monoclinic Pb6 S1 Se3 Te2 (Pm), neutral Se on the Pb site (SePb) (site 2 of 6), 24 atoms per supercell by HSE06 → calculated max. energy gap near E_F 0.798 eV, calculated electronic gap between occupied and empty levels 0.798 eV
Pb2SeSO6, sheet by r2SCAN (remark: doubtful) → electron affinity 1.86 eV
rhombohedral C2 Hf5 N3 (R-3m), (100) slab, t_film = 8.3 Å by PBE → N(E) within ~0.2 eV of E_F 0.459 states/eV per atom
GaAlAs2 (P3m1), under -0.8% of biaxial strain in the (0001) plane by PBE+D3 → calculated max. energy gap near E_F 0.812 eV, calculated electronic gap between occupied and empty levels 0.812 eV
chalcopyrite CuAlTe2, (110) slab, t_film = 4.3 Å by PBE → VBM depth below vacuum 5.50 eV
monoclinic Co1 Nb1 Te2 (P21/c), 2D form, 1L by PBE → N(E) within ~0.2 eV of E_F 0.804 states/eV per atom
SnSb2Te4 (R-3m) by LDA (VWN) → calculated VBM–CBM gap 0.19 eV
trigonal Al1 As1 In2 Sb2 (P3m1), (11-20) slab, t_film = 4.4 Å by PBEsol → calculated VBM–CBM gap 1.34 eV
tetragonal As1 K1 Na2 O4 (I-42m), Sn-on-As substitution (SnAs), site fraction 1/4 by SCAN (remark: doubtful: it includes the strain energy of another functional's geometry) → substitution energy E_sub 3.63 eV
rhombohedral Al1 B1 N2 (R3m), neutral N-site vacancy (VN) (next to 1 Al and 3 B), 28-atom host supercell, chemical potentials taken from the elemental phases by TPSS (remark: doubtful: it includes the strain energy of another functional's geometry) → defect formation energy 4.11 eV
alpha-cristobalite SiO2 (P41212), (001) surface, 7.0 Å film by HSE06 → VBM depth below vacuum 9.32 eV [experiment: SiO2 (amorphous): ionisation energy 9.4 eV]
rhombohedral Mn2 O6 Sn1 Ti1 (R3), In-on-Ti substitution (InTi), site fraction 1/4 by PBE → unit cell dimension a 5.311 angstrom, c-axis lattice parameter 14.44 angstrom, average distance from the dopant site to its 6 nearest neighbors 2.202 angstrom, volume change per atom 0.811 %
tetragonal Au2 Cu2 In1 Sn1 (I4mm), (100) slab, t_film = 8.0 Å by PET-MAD-S 1.6 (machine-learned potential) → surface energy γ 0.90 J/m^2
tetragonal H1 Nb1 (I4/mmm), (001) slab, t_film = 7.9 Å by PBE (remark: doubtful: it includes the strain energy of another functional's geometry) → surface energy γ 2.37 J/m^2
CoWP (Pnma), (010) surface, 3.8 Å film by r2SCAN → N(E) within ~0.2 eV of E_F 0.902 states/eV per atom
monoclinic S1 Sb4 Se1 Te4 (C2/m) by PBE+D3(BJ) → volume 29.2 A^3/atom
monoclinic Ba1 Co3 O6 Sr2 (C2) by rigid-ion Morse (force field) → bulk modulus B 71 GPa
cubic CoGe, (001) slab, t_film = 9.3 Å by PBE+rVV10L (remark: doubtful: it includes the strain energy of another functional's geometry) → surface energy γ 1.60 J/m^2
V3GeN (Cmcm), (110) surface, 11.5 Å film by WC → WF 3.42 eV
monoclinic Ga4 Se3 Te1 (Cm), 2D form, 1L by LDA (remark: doubtful: it includes the strain energy of another functional's geometry) → formation energy from the elements -0.43 eV per atom
monoclinic NaOH (P21/m), neutral O-site vacancy (VO), 24 atoms per supercell by HSE06 → calculated max. energy gap near E_F 4.889 eV, calculated electronic gap between occupied and empty levels 4.889 eV
Ta3Nb2C5 (R-3m) by PET-OMAD-S (machine-learned potential) → modulus of rigidity (Hill average) 147.1 GPa, Young's modulus E in the Hill approximation 377.6 GPa, elastic stiffness coefficient c11 480.1 GPa, elastic stiffness coefficient c12 176.3 GPa, elastic stiffness coefficient c13 220.2 GPa, elastic stiffness coefficient c33 429.1 GPa
tetragonal Au1 Cu1 Sn1 (I4/mmm), (100) slab, t_film = 8.1 Å by LDA (VWN) (remark: doubtful: the k-mesh, or the interpolation on it, may be too coarse) → N(E) within ~0.2 eV of E_F 0.330 states/eV per atom
zinc-blende GaP (F-43m), (110) slab, t_film = 9.6 Å by vdW-DF-C09 → VBM depth below vacuum 5.21 eV [experiment: ionisation energy 6.01 eV ((110) face)]